Calculated properties

At the PBEsol level, V substituting for W in WMoGe2Si2 (P4mm) (1 in 4) shows a density of states within about 0.4 eV of the Fermi level of 0.243 states/eV per atom.

According to WC, Se substituting for Sb in CuAu-ordered Ga2SbAs (P-4m2) (1 in 8) has a calculated gap between filled and empty levels of 0.000 eV.

According to r²SCAN, a Bi substitutional on Zn in Li3Zn (Fm-3m, No. 225) (1 in 8) (remark: doubtful) has a lattice constant a of 6.406 Å, a mean distance from the doped site to its 8 nearest neighbours of 2.825 Å and a change in volume per atom of 2.692 %.

Experimentally, RuS2 (laurite, Pa-3) has a band gap of 1.4 eV (approximate value). At the HSE06 level, ruthenium disulfide (Pnnm, No. 58) shows a calculated band gap of 1.66 eV.

At the PBEsol level, ordered Na0.5Li0.5Ta0.5Nb0.5O3 (R3, No. 146) shows a mean electron effective mass of 1.08 m_e.

At the PBE level, Sr2TiSnO6 (I4/m, No. 87) shows a calculated band gap of 2.87 eV.

According to BLYP, the (010) surface of ordered Sc0.5Al0.5N (Pna2_1, No. 33) (13.7 Å film) (remark: doubtful: it includes the strain energy of another functional's geometry) has a surface energy of 1.52 J/m2.

According to optB86b-vdW, scandium aluminate (R3c, No. 161) (remark: doubtful: it includes the strain energy of another functional's geometry) has a formation energy of -3.50 eV/atom.

According to r²SCAN, Cr4Mo3WN8 (P-3m1) (remark: doubtful) has a volume of 9.0 Å³/atom.

According to r²SCAN, ordered Hg0.5Mg0.5Se (P6_3mc, No. 186) has a lattice constant a of 4.297 Å and a lattice constant c of 13.96 Å.

According to LDA, a neutral Bi vacancy in Bi2Te3 (R-3m) (35-atom cell, Te-rich) (remark: doubtful: it includes the strain energy of another functional's geometry) has a formation energy of 1.97 eV.

According to LDA, the (010) surface of PdAuSn8 (C222, No. 21) (17.6 Å film) (remark: doubtful: it includes the strain energy of another functional's geometry) has a surface energy of 0.46 J/m2.

According to vdW-DF-cx, the (100) surface of TaNi3 (Pmmn, No. 59) (4.2 Å film) has a density of states within about 0.2 eV of the Fermi level of 0.730 states/eV per atom.

According to LDA, the (100) surface of ordered MnSi0.5Ge0.5 (P2_1, No. 4) (13.7 Å film) has a net magnetic moment of 0.65 μB/atom.

In experiments on Nb3Al (Pm-3n), the formation enthalpy is -77 kJ/mol (powder, 298 K, Knudsen effusion vapour pressure). At the r²SCAN level, Cr3Si-type triniobium aluminide shows a formation energy of -0.23 eV/atom.

According to PBEsol, the (111) surface of L12 TaCo3 (4.1 Å film) has a mean distance to the nearest neighbour of 2.420 Å, a distance between the film's outermost nuclei of 1.947 Å and a shortest distance between two atoms of 2.420 Å.